Q: What does Boltzmann equation in PET-MAD, on a structure that the potential relaxed and DFT didn't give for CdGa2SnP4 (I-42m) (temperature: 300)?
A: The κ_C/(κ_P + κ_C) at 300 K (phonon BTE, ML potential) is 0.24 %, the relative weight of the four-phonon channel in the scattering of phonons that carry heat, from MLIP-based Boltzmann transport at 300 K is 16.4 %, the κ-weighted median phonon MFP (MLIP, BTE, 300 K) is 338.3 nm, the BTE-calculated a-axis lattice thermal conductivity κ_L at T = 300 K using a machine learning potential (MLP) is 24.49 W m⁻¹ K⁻¹, the BTE-calculated LTC along the b axis at 300 K using a machine-learning force field (MLFF) is 24.49 W m⁻¹ K⁻¹ and the lattice thermal conductivity along the c axis at 300 K (BTE, MLIP) is 20.82 W m⁻¹ K⁻¹.

Q: What does Eliashberg theory (on r2SCAN's linear response, with PBEsol's spin-orbit correction) give for TaNb2Sn (P4_2/mmc) (spin-orbit: if heavy)?
A: The isotropic Eliashberg T_c is 14.1 K, the superconducting transition temperature from anisotropic Eliashberg theory in r2SCAN, including any correction for spin-orbit coupling is 14.7 K, the dimensionless e-ph coupling constant is 1.35, the r2SCAN logarithmically averaged phonon energy ħω_log, with the spin-orbit coupling correction if any is 12.5 meV, the Sommerfeld coefficient γ (r2SCAN, SOC-corrected where applicable) is 24.90 mJ/(mol K²) and the intrinsic London penetration depth from r²SCAN, with any correction for spin-orbit coupling is 92 nm.
In experiments on TaNb2Sn (Pm-3n), the superconducting temperature is 16.4 K.

Task: estimate the DFT-PBEsol result for the Mg2Rh3Sb (11-23) surface (R-3m).
Answer: γ_surf 1.35 J/m²

Q: What does rev-vdW-DF2 give for Ba3O2 (P4/nmm)?
A: The ρ_calc is 5.47 g cm⁻³, the formation energy with respect to competing phases is 59 meV atom⁻¹ and the electronic density of states at the Fermi level N(E_F) is 0.43 per eV per atom.

Task: estimate the DFT-r2SCAN result for Li4Si2H (Cmmm).
Answer: net magnetization 0.00 Bohr magnetons per atom

Task: estimate the r2SCAN+rVV10 result for Sr3LaBi3 (R3c).
Answer: ρ_calc 6.72 g cm⁻³, formation energy with respect to competing phases -35 meV atom⁻¹ and energy of cohesion 3.72 eV per atom

Task: estimate the DFT-r2SCAN result for Pt4Zn3Al (I4/mmm).
Answer: cell volume per atom 14.2 Å3/atom

Q: What does DFT-r2SCAN give for rocksalt MgS (Fm-3m)?
A: The ρ_calc is 2.66 g cm⁻³, the formation energy with respect to competing phases is -842 meV atom⁻¹ and the energy of cohesion is 4.01 eV per atom.
Measurements on it find a density of 2.68 g/cm³ (cubic, theoretical density) and a cohesive energy of 739 kJ/mol (heats of formation).

Q: What does Boltzmann equation in PET-MAD, on a structure that the potential relaxed and DFT didn't give for SnS (Ama2) (temperature: 300)?
A: The κ_C/(κ_P + κ_C) at 300 K (phonon BTE, ML potential) is 5.38 %, the relative weight of the four-phonon channel in the scattering of phonons that carry heat, from MLIP-based Boltzmann transport at 300 K is 9.0 %, the κ-weighted median phonon MFP (MLIP, BTE, 300 K) is 10.3 nm, the BTE-calculated a-axis lattice thermal conductivity κ_L at T = 300 K using a machine learning potential (MLP) is 3.23 W m⁻¹ K⁻¹, the BTE-calculated LTC along the b axis at 300 K using a machine-learning force field (MLFF) is 0.67 W m⁻¹ K⁻¹ and the lattice thermal conductivity along the c axis at 300 K (BTE, MLIP) is 2.26 W m⁻¹ K⁻¹.
In the lab, SnS (Pnma) shows a thermal conductivity of 3.03 W/(m K) (single crystal, 298 K, lattice part, before Se alloying) and a thermal conductivity of 2.42 W/(m K) (single crystal, 300 K, light flash and DSC).

Task: estimate the r2SCAN+rVV10 result for In6Se7 (P2_1/m).
Answer: ρ_calc 6.16 g cm⁻³, formation energy with respect to competing phases 16 meV atom⁻¹ and energy of cohesion 3.32 eV per atom

Q: What does DFT-HSE06 give for Ti2PoO6 (Pnma) (remark: without LO-TO splitting)?
A: The ω_max(Γ) is 877 1/cm.

Task: estimate the r2SCAN+rVV10 result for the Cs2RbBiTe3 (111) surface (P2_13).
Answer: γ_surf 0.28 J/m²